At the DFT-PBE level, Ga2NAs (P3m1) shows a density of states within about 0.4 eV of the Fermi level of 0.140 states/eV per atom.

According to PET-OMat-S (machine-learned potential), rock-salt sodium iodide has a volume of 34.9 Å³ per atom. When it is measured, the volume is 33.90 Å³/atom (diffraction).

At the DFT (r2SCAN) level, Va_{Ni}⁰ (11-fold site) in Co3Ni3P4 (Pmm2, no. 25) (30 atoms/cell) (remark: doubtful: the average over energy may be far from the value at the Fermi level itself, and can even change the other way) shows a density of states within about 0.4 eV of the Fermi level of 0.405 states/eV per atom.

At the PBE0@PBE level, Sb_{P} in chalcopyrite-type NaPN2 (1 of 8 replaced) shows a calculated widest gap near the Fermi level of 5.646 eV and a calculated gap between filled and empty levels of 5.646 eV.

At the DFT-PBEsol level, Va_{Hf}⁰ in t-hafnium dioxide (biaxially strained by -3% in the (001) plane, cell of 24 atoms) shows a calculated widest gap near the Fermi level of 3.337 eV and a calculated gap between filled and empty levels of 0.000 eV. Experimentally, undoped HfO2 (amorphous) has a band gap of 5.7 eV (electron energy loss spectroscopy).

According to DFT (LDA), S_{Sb} (site 2 of 3) in InGa5As3Sb3 (P3m1, no. 156) (1 of 9 replaced) has a lattice constant a of 4.145 Å, a lattice constant c of 20.52 Å, a mean distance from the doped site to its 4 nearest neighbours of 2.454 Å and a change in volume per atom of -1.234 %.

At the hybrid DFT (HSE06) level, a neutral O interstitial in HfZrO4 (I-4m2) (30-atom cell) shows a calculated widest gap near the Fermi level of 5.939 eV and a calculated gap between filled and empty levels of 5.939 eV.

According to HSE06+D3(BJ), B_{Si} in orthorhombic magnesium silicon nitride (B doping level: 25%) has a calculated widest gap near the Fermi level of 4.282 eV, a calculated gap between filled and empty levels of 0.000 eV, a net spin moment of the cell of 1 μB and a largest spin moment on one atom of 0.313 μB. Experimentally, undoped MgSiN2 (wurtzite-type superstructure, orthorhombic, Pna21) has a band gap of 5.6 eV (powder, X-ray absorption and emission spectroscopy).

According to rev-vdW-DF2, a sheet of TiPtSe2Te2 (Pm) (1 layer) has a density of states within about 0.2 eV of the Fermi level of 0.348 states/eV per atom.

According to DFT-PBEsol, Tl2NiSnTe4 (I-42m) has a volume of 28.1 Å³ per atom.

According to r2SCAN+D3(BJ), a sheet of In3GaSe4 (remark: doubtful) has an ionization potential of 6.25 eV.

At the DFT-PBE level, Cs2AgBiI4Br2 (I4/mmm) (remark: doubtful: it includes the strain energy of another functional's geometry) shows a formation energy of -1.06 eV per atom.

At the DFT-PBEsol level, Na2SrV4O12 (P4/nbm, no. 125) shows a volume of 14.6 Å³ per atom. Experiment gives Na2SrV4O12 (P4/nbm) a volume of 14.77 Å³/atom (diffraction).

At the DFT (r2SCAN) level, the (10-10) surface of Ag3In (P-3m1) (7.8 Å film) shows a mean distance to the nearest neighbour of 2.863 Å, a distance between the film's outermost nuclei of 6.088 Å and a shortest distance between two atoms of 2.851 Å.

At the DFT-PBEsol level, Sn_{Al} in calcite-type aluminium orthoborate (R-3c, no. 167) (1 of 8 replaced) shows a net spin moment of the cell of 1 μB and a largest spin moment on one atom of 0.202 μB.

At the DFT-PBEsol level, YAl2N3(10-10) (P-3m1, no. 164) (8.1 Å thin film) shows a work function of 4.13 eV.

At the DFT (LDA) level, a two-dimensional (2D) nanosheet of MnBi2Se2Te2 (R-3m, no. 166) (2L) shows a largest spin moment on one atom of 4.359 μB.

According to WC, HgBa2CoO4 (P4/mmm) has a density of states within about 0.4 eV of the Fermi level of 0.361 states/eV per atom, a spin polarisation near the Fermi level of -52.31 % and a largest spin moment on one atom of 1.649 μB.

According to DFT (r2SCAN), N_{O} in alpha-tin(II) oxide (N doping level: 25%) has a density of states within about 0.4 eV of the Fermi level of 0.176 states/eV per atom.

According to PET-OMat-S (machine-learned potential), La substituting for Lu in LuTaO4 (P2/c) (1 in 4) has a substitution energy of 0.59 eV.

According to hybrid DFT (HSE06), a slab model of the (010) surface of SiCO4 (film thickness ~8 Å, plane indexed on the ordered lattice, Te replacing the outermost O atoms) has an ionization potential of 5.92 eV.

According to DFT (r2SCAN), the (010) surface of Sn2Ge4Se3Te3 (Cm) (18.8 Å film) (remark: doubtful: it includes the strain energy of another functional's geometry) has a surface energy of 0.22 J/m².

At the DFT-PBEsol level, a two-dimensional (2D) nanosheet of BiSbTe3 shows an ionization potential of 5.15 eV.

According to hybrid DFT (HSE06), the (11-20) surface of PbSn2Se3 (P-3m1) (4.2 Å film) has a calculated smallest direct gap of 1.941 eV.

At the DFT-PBEsol level, the (11-20) surface of TiP (P63/mmc) (5.2 Å film) shows a surface energy of 1.94 J/m².

At the DFT (LDA) level, the (110) surface of β-LiAl (Fd-3m) (11.2 Å film) shows a density of states within about 0.2 eV of the Fermi level of 0.241 states/eV per atom.

According to DFT-PBEsol, Ca_{Sc} (site 1 of 2) in Sc2Ga3AlN6 (P3m1, no. 156) (Ca doping level: 25%) (remark: doubtful: the cells may differ in a second way, such as a distortion that only some of them made, so their differences needn't come from the stated change) has a calculated widest gap near the Fermi level of 1.271 eV.

At the HSE06@PBE level, HP3-silicon(IV) sulfide(110) (6.0 Å thin film) shows an electron affinity of 4.15 eV.

According to DFT-PBEsol, SnSi5 (Imm2, no. 44) (remark: doubtful: the gap is so narrow that the bands may be inverted) has a mean electron effective mass of 0.26 electron masses.

According to PBE+D3, BiAsF10 (P4/m, no. 83) (remark: doubtful) has a hole mass (harmonic mean over directions) of 7.274 m_e.

At the r2SCAN+rVV10 level, Va_{Re}⁰ in ReAg2Cl6 (R-3, no. 148) (36 atoms/cell) shows a net spin moment of the cell of 5 μB and a largest spin moment on one atom of 1.834 μB.

According to PBE+D3(BJ), alpha-quartz silicon(IV) oxide(0001) (5.5 Å thin film) (remark: doubtful: it includes the strain energy of another functional's geometry) has a surface energy of 2.25 J/m². In experiments on SiO2 (quartz, P3121), the mean surface energy is 0.78 J/m² (powder).